DFT results

[HISS] BaScCuTe3 (P21/m), Se substituting for Te (next to 3 Sc), 1 in 18: theoretical widest gap near the Fermi level = 1.079 eV, theoretical gap between filled and empty levels = 1.079 eV
[HSE06] CaSc2O4 (Cmcm): theoretical widest gap near the Fermi level = 4.484 eV, theoretical gap between filled and empty levels = 4.484 eV
[HSE06] bismuth indium fluoride (BiInF₆) (R-3), neutral indium vacancy defect (v_In), 32-atom supercell: theoretical widest gap near the Fermi level = 3.114 eV, theoretical gap between filled and empty levels = 1.571 eV, net spin moment of the cell = 3 μB, largest spin moment on one atom = 0.287 μB
[r2SCAN] LaTaN₂O (Pmc2₁), carbon substitutional on nitrogen (C_N) (6-fold site), substitution level 1/16: theoretical widest gap near the Fermi level = 0.665 eV, theoretical gap between filled and empty levels = 0.665 eV; vs experiment: undoped LaTaN2O (phase not stated): optical gap = 2.0 eV (powder, diffuse reflectance onset)
[DD-PBE0] gallium tin iodide (Ga₂SnI₆) (R3), lead substitutional on tin (Pb_Sn), substitution level 1/4: theoretical widest gap near the Fermi level = 3.137 eV, theoretical gap between filled and empty levels = 3.137 eV
[HISS] NaCuS (P63/mmc), neutral O interstitial, 24-atom cell: theoretical widest gap near the Fermi level = 2.177 eV, theoretical gap between filled and empty levels = 2.177 eV
[r2SCAN+D3(BJ)] LiNbO3-type ZnSnO₃ (R3c): theoretical widest gap near the Fermi level = 2.019 eV, theoretical gap between filled and empty levels = 2.019 eV; vs experiment: band gap = 3.4 eV
[HSE06] barium cadmium sulfide (Ba₂CdS₃) (Pnma): theoretical widest gap near the Fermi level = 3.186 eV, theoretical gap between filled and empty levels = 3.186 eV
[HSE06+D3(BJ)] AuInTe2 (Pbcn), neutral Au vacancy, 32-atom cell: theoretical widest gap near the Fermi level = 1.013 eV, theoretical gap between filled and empty levels = 0.000 eV
[r2SCANh] double perovskite Ba₂InSbO₆, gallium substitutional on indium (Ga_In), substitution level 1/4: theoretical widest gap near the Fermi level = 2.247 eV, theoretical gap between filled and empty levels = 2.247 eV
[HISS] hafnium palladium bismuth antimonide (Hf₃Pd₄Bi₂Sb₂) (Fmm2): theoretical widest gap near the Fermi level = 0.550 eV, theoretical gap between filled and empty levels = 0.550 eV
[PBEsol] antifluorite Mg₂Ge (Fm-3m), calcium substitutional on magnesium (Ca_Mg), substitution level 1/16: theoretical widest gap near the Fermi level = 0.264 eV, theoretical gap between filled and empty levels = 0.264 eV; vs experiment: undoped Mg2Ge (Fm-3m): band gap = 0.57 eV
[HISS] wurtzite-stannite Cu₂HgSiS₄: theoretical widest gap near the Fermi level = 2.288 eV, theoretical gap between filled and empty levels = 2.288 eV
[HSE06+SOC] H₄MnPO₅F (P-1), neutral hydrogen vacancy defect (v_H) (site 2 of 4), 24-atom supercell (remark: doubtful): theoretical widest gap near the Fermi level = 2.415 eV
[HSE06] LaTl₂P₂S₇ (C2/m): theoretical widest gap near the Fermi level = 3.234 eV, theoretical gap between filled and empty levels = 3.234 eV
[HLE17] MgGeO₃ ilmenite, zirconium substitutional on magnesium (Zr_Mg), substitution level 1/8: theoretical widest gap near the Fermi level = 2.141 eV, theoretical gap between filled and empty levels = 1.886 eV; vs experiment: undoped MgGeO3 (Pbca): optical gap = 5.68 eV (polycrystal, 295 K, diffuse reflectance)
[DSH] LiOH (P4/nmm): theoretical widest gap near the Fermi level = 9.354 eV, theoretical gap between filled and empty levels = 9.354 eV
[HSE06] In₂AlP₂As (P3m1): theoretical widest gap near the Fermi level = 1.369 eV, theoretical gap between filled and empty levels = 1.369 eV
[r2SCAN] Ga₆NP₅ (C222), neutral native phosphorus interstitial (Pᵢ), 24-atom supercell: theoretical widest gap near the Fermi level = 0.468 eV, theoretical gap between filled and empty levels = 0.468 eV
[PBEsol+SOC] delafossite CuGaO₂: theoretical widest gap near the Fermi level = 0.961 eV, theoretical gap between filled and empty levels = 0.961 eV; vs experiment: band gap = 2.55 eV (powder, optical absorption)
[LDA] GeS₂ (Fdd2), magnesium substitutional on germanium (Mg_Ge) (site 1 of 2), substitution level 1/12: theoretical widest gap near the Fermi level = 1.748 eV, theoretical gap between filled and empty levels = 0.254 eV; vs experiment: undoped GeS2 (amorphous): optical gap = 3.07 eV (298 K, Tauc gap)
[rev-vdW-DF2] yttrium scandium indium nitride (YScIn₂N₄) (P2/m), neutral nitrogen vacancy defect (v_N) (next to 3 In, 2 Sc and 1 Y), 32-atom supercell: theoretical widest gap near the Fermi level = 0.926 eV, theoretical gap between filled and empty levels = 0.000 eV
[PBE0] AuPSe₄ (P-1): theoretical widest gap near the Fermi level = 2.343 eV, theoretical gap between filled and empty levels = 2.343 eV
[r2SCAN] LiCdPSe₄ (I-4), neutral phosphorus vacancy defect (v_P), 35-atom supercell: theoretical widest gap near the Fermi level = 0.709 eV, theoretical gap between filled and empty levels = 0.550 eV
[r2SCAN] ordered GaP₀.₁₂₅As₀.₈₇₅ (Fmm2), selenium substitutional on arsenic (Se_As) (site 1 of 3), substitution level 1/21: theoretical widest gap near the Fermi level = 0.997 eV, theoretical gap between filled and empty levels = 0.000 eV
[sX-LDA] alpha-Cs2CdI4 (P21/m), Ca substituting for Cd, 1 in 4: theoretical widest gap near the Fermi level = 3.544 eV, theoretical gap between filled and empty levels = 3.544 eV
[HSE06] CdZn3STe3 (Pm): theoretical widest gap near the Fermi level = 1.787 eV, theoretical gap between filled and empty levels = 1.787 eV
[r2SCAN0] AgSeF₅ (Cc): theoretical widest gap near the Fermi level = 6.724 eV, theoretical gap between filled and empty levels = 6.724 eV
[HSE06+D3(BJ)] SeS (P1), antimony substitutional on selenium (Sb_Se) (site 1 of 3), substitution level 1/12 (remark: doubtful: a missing or small moment may come from starting with too little spin, or none): theoretical widest gap near the Fermi level = 1.362 eV, theoretical gap between filled and empty levels = 0.000 eV, net spin moment of the cell = 0.000 μB, largest spin moment on one atom = 0.000 μB
[HSE06] Al₇PSb₆ (I-4m2), neutral aluminum vacancy defect (v_Al) (site 1 of 4), 28-atom supercell (remark: doubtful: a missing or small moment may come from starting with too little spin, or none): theoretical widest gap near the Fermi level = 0.860 eV, theoretical gap between filled and empty levels = 0.000 eV
[optB88-vdW] scandium indium aluminum nitride (ScInAlN₃) (P2/m): theoretical widest gap near the Fermi level = 1.266 eV, theoretical gap between filled and empty levels = 1.266 eV
[HSE06] β-NiB₄O₇, germanium substitutional on boron (Ge_B) (site 2 of 2), 6.25% Ge doping (remark: doubtful): theoretical widest gap near the Fermi level = 1.331 eV